Computed values

formula; symmetry; system; theory; remark; net magnetization [μ_B/atom]; experimental value
Co2FeSn; P4/mmm; -; r2SCAN+SOC; -; 1.47; Co2FeSn (Fm-3m): saturation moment per atom = 1.295 μB (film, 5 K, magnetometry)
γ′-TiCo3; -; -; LDA; doubtful; 0.68; -
Mn3Pd; No. 221; -; rMS-RPBEl; -; 0.82; -
rhombohedral LaFeO3; No. 167; +2.4% biaxial strain in the (0001) plane; PBEsol; -; 0.62; unstrained LaFeO3 (orthorhombic perovskite, Pnma): saturation moment per atom = 0.0088 μB (single crystal, in a saturating field, weak ferromagnetic moment of canted antiferromagnet, bulk)
Cu2SiO4; No. 122; -0.8% biaxial strain in the (001) plane; r2SCAN+D4; -; 0.29; -
Ru3Cu2Ag; No. 156; on the lattice of Ru3Ir2Ag; LDA (VWN); -; 0.00; -
TiV2S3Se3; No. 156; -; rVV10; -; 0.22; -
Ruddlesden-Popper Sr3Fe2O6; -; -; HISS; not the ground state; 0.91; -
L12 MnNi3; Pm-3m; +2% uniaxial strain along [110]; TPSS; -; 1.28; unstrained MnNi3 (Cu3Au(L1_2) type, ordered, Pm-3m): saturation moment per atom = 1.1 μB (extrapolated to 0 K, highest reported value)
MnWV4; No. 119; -; PBEsol; -; 0.29; -
TiMoS2Te2; No. 187; -; HLE17; -; 0.01; -
Mn2Ge; No. 194; +4.5% shear strain between [0001] and [11-20]; OFR2; -; 1.46; -
FePb2; No. 136; -; LDA; not the ground state; 0.63; -
Ba2TiMnSe6; No. 164; -; SCAN; not the ground state; 0.30; -
Co2Ni3Ag; No. 123; +0.75% biaxial strain in the (001) plane; LDA; -; 0.91; -
CuBi2VO6; No. 12; on the lattice of CuBi2MnO6; optB88-vdW; -; 0.07; -
L12 Ni3Co; -; -; WC; -; 0.91; Co0.25Ni0.75 (alloy, fcc, Fm-3m): saturation moment per atom = 0.876 μB (298 K)
VAuGa; No. 189; -; BEEF-vdW; not the ground state; 0.81; -
RhCo5; No. 123; on the lattice of RhCu5; r2SCAN+rVV10; -; 1.74; -
Rh2Ni3; No. 71; -1.5% biaxial strain in the (100) plane; r²SCAN; doubtful: two programs disagree under PBEsol; 0.90; -
CaMnF6; No. 148; +1.5% biaxial strain in the (0001) plane; PBEsol; -; 0.38; -
NiSiO3; R-3; -0.75% uniaxial strain along [0001]; SCAN; -; 0.40; -
WVTe4; P-6m2; -; PBEsol; -; 0.16; -
MnPtH6; No. 148; -; r2SCAN+rVV10; -; 0.00; -